Dy4MoAl7 (F-43m) by r2SCAN (remark: 4f moments left out) → net moment 0.00 μB/atom
BiInO3 (bismuth indate) (Pnma, No. 62) by HSE06 → volume 13.7 Å³/atom; vs measured: volume 13.99 Å³/atom (diffraction)
Cs3LiAu4 (I-43m, No. 217) by PBE → volume 40.3 Å³/atom
RbFeO3 (P63/mmc, No. 194) by r²SCAN+U → volume 15.2 Å³/atom